IrPd2Au3 (C2/m), -2.4% biaxial strain in the (100) plane
functional: PET-OMAD-S (machine-learned potential)
volume: 15.4 Å3/atom

SnGe (F-43m)
functional: WC
volume: 29.2 Å3/atom

YAlGe (Cmcm)
functional: SevenNet-l3i5 (machine-learned potential)
volume: 20.6 Å3/atom
experimental value: volume = 20.31 Å³/atom (diffraction)

Co3NiSi8 (C2/m), -0.5% biaxial strain in the (001) plane
functional: MACE-MPA-0 (machine-learned potential)
volume: 13.0 Å3/atom

InGa2AlSb4 (R3m)
functional: PET-MAD-S 1.6 (machine-learned potential)
volume: 30.5 Å3/atom

Bi2Te3-type diindium tritelluride
functional: optB88-vdW
volume: 32.5 Å3/atom
experimental value: In2Te3 (F-43m): volume = 35.18 Å³/atom (diffraction)

CaPb2Zr3O9 (Amm2)
functional: PBE
volume: 14.9 Å3/atom

Hf3CN2 (P2/m), +3% biaxial strain in the (100) plane
functional: PET-OMAD-S (machine-learned potential)
volume: 12.1 Å3/atom

HfF2Br2 (Cmmm)
functional: PBE+D3(BJ)
volume: 28.2 Å3/atom

GdPd2Ge (Pnma)
functional: PBE+U
volume: 18.9 Å3/atom

shandite Co3Sn2S2
functional: PBE
volume: 15.8 Å3/atom
experimental value: volume = 15.54 Å³/atom (diffraction)

CdZn2O3 (Cm), +2.4% biaxial strain in the (001) plane
functional: PET-OMat-S (machine-learned potential)
volume: 14.2 Å3/atom

Sr2RuNbO6 (P4/mcc)
functional: MACE-MPA-0 (machine-learned potential)
volume: 13.1 Å3/atom

SiO2 (C2221), +1% uniaxial strain along [001]
functional: PBEsol
volume: 15.4 Å3/atom
experimental value: unstrained SiO2 (C2221): volume = 15.08 Å³/atom (diffraction)

simple cubic Bi (Pm-3m)
functional: vdW-DF-cx
volume: 33.9 Å3/atom
experimental value: Bi (R-3m): volume = 35.39 Å³/atom (diffraction)

GeSi4C (Imm2)
functional: LDA
volume: 16.7 Å3/atom

Sr2HfNbO6 (P4/mmm)
functional: r2SCAN
volume: 13.6 Å3/atom

γ-gallium(II) selenide
functional: PBE+D3
volume: 25.2 Å3/atom
experimental value: GaSe (P63/mmc): volume = 24.13 Å³/atom (diffraction)

Si3Ge5 (P-43m)
functional: PW91
volume: 22.8 Å3/atom

Al5GaP6 (P31m)
functional: GFN1-xTB (tight binding)
volume: 21.6 Å3/atom

NiAl2 (P-3m1), -2.4% uniaxial strain along [0001]
functional: PBEsol
volume: 13.3 Å3/atom

Ni2AsSb (P-6m2), at 8 GPa
functional: PBE
volume: 15.2 Å3/atom

TiO2 (titania) (P3_121)
functional: MACE-MPA-0 (machine-learned potential)
volume: 19.7 Å3/atom
experimental value: TiO2 (P42/mnm): volume = 10.41 Å³/atom (diffraction)

Cu3Au-type Pd3Mn
functional: PBEsol
volume: 14.4 Å3/atom
experimental value: Pd3Mn (I4/mmm): volume = 14.83 Å³/atom (diffraction)

Cd3PBi (Cmme), at 0.5 GPa
functional: PBEsol
volume: 25.5 Å3/atom

HfVSe4 (Pc)
functional: PBEsol
volume: 21.1 Å3/atom

NaLaSn2O6 (Fm-3m), at 5 GPa
functional: LDA
volume: 12.4 Å3/atom

PtCo2Ni (P3m1)
functional: EAM (force field)
volume: 11.9 Å3/atom

B2 lithium chloride
functional: vdW-DF
volume: 18.8 Å3/atom
experimental value: LiCl (Fm-3m): volume = 17.00 Å³/atom (diffraction)

CuGa2O4 (copper(II) gallate) (Fd-3m)
functional: PBE
remark: not the ground state
volume: 10.8 Å3/atom

TaVN2 (P-6m2), at 6 GPa
functional: r2SCAN
volume: 9.6 Å3/atom

WMoSi4 (C2/m), +3% uniaxial strain along [001]
functional: PBEsol
volume: 13.6 Å3/atom